Q: What does SevenNet-l3i5 (machine-learned potential) give for monoclinic MnHf₂Te₄ in C2/m, No. 12?
A: The mean atomic volume is 26.8 Å^3/atom.

Q: What does r2SCAN+rVV10 give for tetragonal CdCs₂F₄ in I4/mmm, No. 139?
A: The mean atomic volume is 20.6 Å^3/atom.

In experiments on Cu2Se (F-43m), the volume is 16.60 Å³/atom (diffraction).
Q: What does SOGGA11 give for cubic Cu₂Se (copper(I) selenide) in Pn3̄m, No. 224?
A: The mean atomic volume is 24.8 Å^3/atom.

Q: What does GGA-PBEsol give for tetragonal VTa₅Si₄ in P4/m, No. 83?
A: The mean atomic volume is 15.1 Å^3/atom.

Task: estimate the rev-vdW-DF2 result for rhombohedral Pt₂S₃ (platinum sesquisulfide) in R3̄m, No. 166 (under an applied pressure of 1.5 GPa).
Answer: mean atomic volume 17.3 Å^3/atom

Task: estimate the GGA-PBEsol result for monoclinic In₃Y₂LaSe₆ in C2/c, No. 15.
Answer: mean atomic volume 28.2 Å^3/atom

Q: What does GGA-PBEsol give for orthorhombic Nb₄Ti₂ZrHfGe₄ in Amm2, No. 38 (under an applied pressure of 8 GPa)?
A: The mean atomic volume is 16.5 Å^3/atom.

In the lab, MnLiAs (P4/nmm) shows a volume of 18.72 Å³/atom (diffraction).
Task: estimate the PET-OMat-S (machine-learned potential) result for tetragonal MnLiAs in P4/nmm, No. 129.
Answer: mean atomic volume 15.7 Å^3/atom

Task: estimate the PET-OMat-S (machine-learned potential) result for orthorhombic CoIrZr in Imma, No. 74.
Answer: mean atomic volume 15.4 Å^3/atom

Task: estimate the GGA-PBEsol result for trigonal Ru₃Mo₂ in P3m1, No. 156 (under an applied pressure of 12 GPa).
Answer: mean atomic volume 13.6 Å^3/atom

As measured, Li3TaO4 (C2/c) at ambient pressure has a volume of 9.43 Å³/atom (293 K, diffraction).
Task: estimate the r²SCAN result for orthorhombic Li₃TaO₄ (lithium orthotantalate) in Pmn2₁, No. 31 (under an applied pressure of 7.5 GPa).
Answer: mean atomic volume 9.8 Å^3/atom

Task: estimate the r²SCAN result for orthorhombic Co₆Ir₃MoNb₂ in Pmmm, No. 47 (remark: doubtful).
Answer: mean atomic volume 12.9 Å^3/atom

Q: What does GGA-PBEsol give for monoclinic Au₂AgPd₄ in C2/m, No. 12?
A: The mean atomic volume is 15.5 Å^3/atom.

Q: What does SevenNet-0 (machine-learned potential) give for trigonal Ga₂SiGeO₆ in P31m, No. 157 (under an applied pressure of 6 GPa)?
A: The mean atomic volume is 12.0 Å^3/atom.

Q: What does GGA-PBEsol give for rhombohedral Pb₂TiLiO₆ in R3, No. 146?
A: The mean atomic volume is 12.5 Å^3/atom.

Q: What does PET-OMat-S (machine-learned potential) give for trigonal RhBaSO₆ in P312, No. 149?
A: The mean atomic volume is 13.8 Å^3/atom.

Task: estimate the GGA-PBEsol result for monoclinic ordered Hf₀.₅Ti₂.₅C in Pm, No. 6.
Answer: mean atomic volume 14.8 Å^3/atom

Q: What does MACE-MPA-0 (machine-learned potential) give for cubic Ta₃Ba₄NaO₁₂ in Im3̄m, No. 229?
A: The mean atomic volume is 14.7 Å^3/atom.

In the lab, TlFeO3 (Pnma) shows a volume of 11.28 Å³/atom (diffraction).
Task: estimate the r²SCAN result for rhombohedral TlFeO₃ in R3̄, No. 148.
Answer: mean atomic volume 15.0 Å^3/atom

Experimentally, unstrained MnBa2P2O8 (P21/c) has a volume of 14.89 Å³/atom (diffraction).
Task: estimate the r²SCAN result for monoclinic MnBa₂P₂O₈ in C2/m, No. 12 (biaxially strained by +1.6% in the (001) plane).
Answer: mean atomic volume 16.8 Å^3/atom

Q: What does PET-OMat-S (machine-learned potential) give for tetragonal Ga₂V₆C in P4/mmm, No. 123?
A: The mean atomic volume is 12.9 Å^3/atom.

Task: estimate the GGA-PBEsol result for CsCoC4O4 in I-4 (-1.5% biaxial strain in the (001) plane).
Answer: mean atomic volume 18.5 Å^3/atom

Task: estimate the PET-OMAD-S (machine-learned potential) result for tetragonal Zr₂PbBa₂O₇ in I4/mmm, No. 139 (under an applied pressure of 10 GPa).
Answer: mean atomic volume 14.6 Å^3/atom

Task: estimate the r²SCAN result for TaW4MoP6 in P3m1.
Answer: mean atomic volume 16.8 Å^3/atom